When rhombohedral Nb2Ta2HfC5 [R3m] is calculated with DFT (PBE), the computed band gap is 0.00 eV.
When rhombohedral Ni2BaAs2O8 [R-3] (constrained to the BaNi2P2O8 lattice) is calculated with PW91, the computed band gap is 1.78 eV.
We ran DFT (PBE) on an isolated sheet of ordered Hf0.75Ti0.25SeTe (constrained to the Hf3ZrSe4Te4 lattice) and found that its computed band gap is 0.00 eV.
We ran r2SCAN+D3(BJ)-ATM on rhombohedral ordered In1.5Ga0.5O3 [R32] and found that its computed band gap is 1.97 eV.
We ran HSE06 hybrid DFT on tetragonal ordered Sn0.75Si0.25 [P-4m2] and found that its computed band gap is 0.27 eV.
When orthorhombic ordered GaP0.5As0.5 [Cmm2] is calculated with DFT-LDA, the computed band gap is 1.00 eV. Experiment gives GaP0.5As0.5 (alloy, F-43m) a band gap of 2.05 eV.
We ran r2SCAN meta-GGA on monoclinic WNb3O8 [P2/m] (-1% (001) biaxial strain) and found that its computed band gap is 0.00 eV.
We ran PBE+D3 on monoclinic Si3CO8 [C2] and found that its computed band gap is 6.04 eV.
We ran DFT (PBEsol) on rhombohedral ordered Hf0.5Zr0.5O2 [R-3m] (pressurized to 4 GPa) and found that its computed band gap is 3.53 eV.
We ran GW (G₀W₀@PBE) on half-Heusler FeTaSb (-3% uniaxial strain parallel to [110]) and found that its computed band gap is 0.46 eV. In the lab, unstrained FeTaSb (F-43m) shows a band gap of 0.53 eV (room-temperature FTIR reflectance).
We ran DFT-LDA on orthorhombic PbRbI2Br [Pmmm] (pressurized to 2 GPa) and found that its computed band gap is 1.35 eV.
We ran GFN1-xTB (tight binding) on GeSi9 [I-4] (on the lattice of SnSi9) and found that its computed band gap is 0.53 eV.